1. CaAsP2 [P-1]: Boltzmann equation in r2SCAN coherence fraction κC/(κP + κC) at 300 K from r2SCAN BTE calculations 2.34 %, mean phonon Γ/ω at 300 K (r2SCAN BTE) 1.34 %
2. FeGe₂MgO₆ [C2/c]: r2SCAN, contact part Fermi-contact part of the iron hyperfine field (HFF) 26.5 T
3. BCuSTe [Cc]: r²SCAN average volume per atom 17.6 A^3/atom
4. Y2AlSi2 [Immm]: r²SCAN density 4.26 g/cm3, E_compound − E_competing phases -7 meV atom⁻¹, cohesive energy Ec 5.02 eV per atom, density of states at the Fermi energy 0.47 per eV per atom
5. TaNb2B2 [P4/mbm], (100) surface: r²SCAN specific surface energy 3.43 J/m²
6. intermetallic MnFeGa [P4/nmm]: r²SCAN incompressibility 121 GPa
7. AgInSnS₄ (silver indium tin sulfide) [Imma]: HSE06 HSE06 minimum same-k energy spacing from the lowest conduction band to the next near the conduction band minimum (up to 5 eV) 0.25 eV
8. As₃Ge₂Mg₂P [C2]: HSE06 HSE06 conduction-band complexity factor 0.9, HSE06 electron effective mass along the lightest direction 0.15 m0, me* (HSE06, heaviest direction) 0.16 m0, minimum same-k energy spacing from the lowest conduction band to the next near the conduction band minimum in HSE06 0.06 eV, assured electron complexity factor (HSE06) 0.9, assured DOS mass md* for electrons from HSE06 0.14 m0
9. CsZn₄P₃ (cesium zinc phosphide) [P4/mmm]: r2SCAN+rVV10 incompressibility 47 GPa
10. AgIn₅S₈ (silver indium sulfide) [F4̄3m], start: HSE06: G0W0 from HSE06 min. Eg^dir (G0W0, HSE06 start) 1.37 eV, difference between the lowest direct and fundamental band gaps (E_dir − Eg) from G₀W₀ on top of HSE06 0.05 eV
11. BNi₅Si [P4/mmm]: r²SCAN incompressibility 243 GPa
12. Y₃HgC (yttrium mercury carbide) [Imma]: r²SCAN total magnetic moment per atom 0.00 μB/atom
13. HfSnO₄ (hafnium tin oxide) [Cmmm]: r2SCAN's bands fitted to HSE06's (with spin-orbit coupling) Eg used (HSE06+SOC) 4.16 eV
14. Bi₄O₇ (bismuth oxide) [P1̄]: HSE06 formation energy from the elements -1.01 eV per atom
15. Y₆As₅ (yttrium arsenide) [C2/m]: PBEsol shear modulus μ 47 GPa, Young's modulus of elasticity 115 GPa
16. F₅OV₂ [P1]: Boltzmann equation in r2SCAN (remark: without scattering by spins) ratio of largest to smallest principal lattice thermal conductivity at 300 K from the phonon Boltzmann equation at the r²SCAN level 1.47, worst-direction phonon thermal conductivity kph at 300 K (Boltzmann transport, r2SCAN) 5.41 W/m-K, orientationally averaged κ_lat at 300 K from r2SCAN 6.37 W/m-K
17. CuGaSnS₄ (copper gallium tin sulfide) [I4̄]: HSE06 computed minimum direct band gap 2.09 eV
18. Ba₂H₆NiO₆ [P2₁/c]: r2SCAN+U frequency of the lowest Γ-point optical mode 63 1/cm
19. InV₃O₉ (indium vanadium oxide) [C2/c]: Boltzmann equation in the hybrid HSE06 average phonon linewidth-to-frequency ratio at 300 K from the Boltzmann transport equation with HSE06 18.64 %
20. chalcopyrite silver gallium telluride: derived from AMSET without the carriers' screening of phonons (r2SCAN's bands fitted to HSE06's, with spin-orbit coupling), and from the phonons' Boltzmann equation (r2SCAN+rVV10) peak p-type ZT at 300 K with the calculated lattice thermal conductivity 0.139
21. Hf₂TiN (hafnium titanium nitride) [Immm]: r²SCAN ωp,mid/ωp,max (principal values) 0.67, solar absorption efficiency of a flat surface 46 %, visible light transmission (VLT) at 10 nm film thickness 24 %, −ε1/ε2 at 633 nm 0.00, reflectance R at λ = 633 nm 55 %, polarization contrast in reflectance at 633 nm 15 points
22. Lu2O3 [Ia-3]: r2SCAN, without spin-orbit coupling, over all directions CBM effective mass 0.45 m0
23. Cs2TcF6 [P-3m1]: r²SCAN computed band gap Eg 2.88 eV
24. Mg₃CdTe₄ (magnesium cadmium telluride) [P4̄m2], (001) slab: r2SCAN+rVV10 (remark: may be polar) specific surface energy 1.36 J/m²
25. monoclinic dysprosium oxide: r2SCAN0 (remark: 4f moments left out) total magnetic moment per atom 0.00 μB/atom
26. InAl₂As₃ (indium aluminum arsenide) [Cc]: r2SCAN+rVV10, quasi-harmonic to first order mean linear CTE (300–1000 K, r2SCAN) 5.1 ppm/K, αV BT (300 K, r²SCAN) 0.95 MPa/K, average Grüneisen parameter at 300 K (r2SCAN) 0.62, direction-averaged linear expansion coefficient αL(300 K) computed with the r2SCAN functional 4.5 ppm/K, r2SCAN lattice thermal expansion coefficient (1/a)(da/dT) at 300 K 4.7 ppm/K, linear thermal expansion coefficient along the b axis at 300 K (r2SCAN) 4.3 ppm/K
27. PbZrO₄ (lead zirconium oxide) [P2/c], temperature: 300, grain: 20: Boltzmann equation in r2SCAN direction-averaged lattice contribution to the thermal conductivity at 300 K from Boltzmann transport theory at the r2SCAN level 8.94 W/m-K, worst-direction phonon thermal conductivity kph at 300 K (Boltzmann transport, r2SCAN) 6.99 W/m-K, ratio of largest to smallest principal lattice thermal conductivity at 300 K from the phonon Boltzmann equation at the r²SCAN level 1.50, mean phonon Γ/ω at 300 K (r2SCAN BTE) 1.75 %, coherence fraction κC/(κP + κC) at 300 K from r2SCAN BTE calculations 4.06 %, r2SCAN orientationally averaged lattice thermal conductivity κ_lat for 20 nm grains at 300 K 3.6 W/m-K
28. NiO₆Si₂Zn [C2/c]: r²SCAN absorption length at 30.4 nm (TDDFT) 16.3 nm, absorption length at 58.4 nm (TDDFT) 6.3 nm, TDDFT reflectance at 30.4 nm 0.98 %, TDDFT reflectance at 58.4 nm 15.5 %
29. Zn₃MoN₄ (zinc molybdenum nitride) [Pmn2₁]: r2SCANh average volume per atom 12.1 A^3/atom; vs experiment: volume 12.33 Å³/atom (295 K, diffraction)
30. Mg₂VI₆ (magnesium vanadium iodide) [C2/m], temperature: 300: r2SCAN+U+rVV10 (remark: without scattering by spins) largest principal value of the r2SCAN+U+vdW lattice thermal conductivity tensor at 300 K 4.5 W/m-K, r2SCAN+U BTE mean phonon thermal conductivity at 300 K neglecting phonon-isotope scattering 2.92 W/m-K, κL along a at 300 K (BTE, r2SCAN+U) 1.94 W/m-K, b-axis lattice thermal conductivity κl at T = 300 K from Boltzmann transport theory at the r²SCAN+U level 4.46 W/m-K, κL along c at 300 K (r2SCAN+U, phonon BTE) 1.60 W/m-K
31. CrB-type scandium monosilicide [Cmcm]: isotropic Eliashberg theory in r2SCAN isotropic Migdal–Eliashberg critical temperature 0.0 K
32. M'-yttrium tantalate [P2/c]: r²SCAN computed minimum direct band gap 4.97 eV; vs experiment: YTaO4 (C2/c): band gap 5.0 eV (transmittance)